When Ti4ZrSiN2 (P-6m2) is calculated with PBEsol, the volume is 13.3 Å³/atom.

When tetragonal SrCuO2 (biaxial ε_∥ = -3.6%, (100) plane) is calculated with MACE-MPA-0 (machine-learned potential), the volume is 12.9 Å³/atom.

When TaCoAg (Cmcm) (uniaxial [010] strain of +0.8%) is calculated with EAM (force field), the volume is 15.5 Å³/atom.

We ran PBEsol on LiZrCoPb (P4_222) and found that its volume is 16.3 Å³/atom.

We ran HISS on NbNiSi3 (Cmmm) (uniaxial [001] strain of +1.6%) and found that its volume is 14.0 Å³/atom.

When Cs2MnF4 (I4/mmm) is calculated with PBEsol, the volume is 19.5 Å³/atom.

We ran PBEsol on ZrRuSi (Ima2) and found that its volume is 15.6 Å³/atom. Measurements on ZrRuSi (P-62m) find a volume of 15.78 Å³/atom (diffraction).

When KSnP (P6_3mc) is calculated with LDA, the volume is 27.5 Å³/atom.

When BaSe (P63mc) is calculated with PBEsol+D3(BJ), the volume is 40.0 Å³/atom. Measurements on BaSe (Fm-3m) find a volume of 35.94 Å³/atom (diffraction).

When CaTiN2 (I-42d) is calculated with LDA, the volume is 13.6 Å³/atom. Experimentally, CaTiN2 (Pmmn) has a volume of 13.41 Å³/atom (293 K, diffraction).

We ran r2SCAN on SnGe2Si3N8 (Cc) and found that its volume is 12.0 Å³/atom.

We ran LDA on MnAl (P4/mmm) (spins parallel) and found that its volume is 12.3 Å³/atom.